First-principles data

According to MACE-MPA-0 (machine-learned potential), In3AlO6 (space group R3) (-2.4% biaxial strain in the (10-10) plane) has a strain energy per atom of 11.78 meV/atom and a mean in-plane stress (negative in compression) of -6.709 GPa.
According to r2SCAN meta-GGA, HfSn3O8 (space group P2) has a calculated minimum direct band gap of 2.656 eV.
According to PET-OMAD-S (machine-learned potential), TiSO5 (space group Pnma) has a V/N of 14 Å³ per atom. Experimentally, TiSO5 (Pnma) has a volume of 12.95 Å³/atom (298 K, diffraction).
According to DFT (PBE), CoPd (space group R-3m) (-1% uniaxial strain along [0001]) has a D(E) averaged from about 0.2 eV below to about 0.2 eV above EF of 1.065 states/eV per atom, a mean Fermi velocity ⟨vF⟩ of 3.618 10⁵ m/s, a spin polarization near the Fermi level of -74.50 % and a largest local spin magnetic moment μ_spin of 1.962 μ_B. Experiment gives unstrained CoPd (phase not stated) an ordered moment of 1.97 μB (for Co, neutron diffraction).
At the HSEsol level, In2AlN3 (space group C2/m) shows a calculated energy band gap of 1.7 eV.
According to r2SCAN meta-GGA, WNi2Al (space group Fm-3m) has a V/N of 13 Å³ per atom.
According to PBE+D3(BJ), Sn3SSe5 (space group P3m1) has a mass density of 5.792 g/cm3, a mean nearest-neighbor separation of 2.697 angstrom, an a of 3.806 angstrom, a length of lattice vector c of 17.90 angstrom and a Sn-site bond length averaged over the 6 nearest neighbours of 2.702 angstrom.
At the DFT (PBE) level, Zr3Si3N8 (space group P-6) (-0.8% biaxial strain in the (0001) plane) shows an εzz (z normal to the (0001) plane) of 0.438 %.
At the DFT (PBE) level, SnSiGe2 (space group P-4m2) (-1% uniaxial strain along [100]) shows a calculated energy band gap of 0.0 eV.
According to HSE06 hybrid DFT, BaBrI (space group F-43m) (at 8 GPa) has a calculated minimum direct band gap of 5.044 eV. As measured, BaBrI (Pnma) at ambient pressure has an optical gap of 5.35 eV (exciton peak in VUV luminescence excitation spectrum).
According to r2SCAN meta-GGA, Al2SbAs (space group P-4m2) has a bulk modulus B0 of 64 GPa.
At the DFT (PBE) level, BaSrHf2O6 (space group P4/mmm) (+2% uniaxial strain along [001]) shows an electron band mass of 0.47 m_e.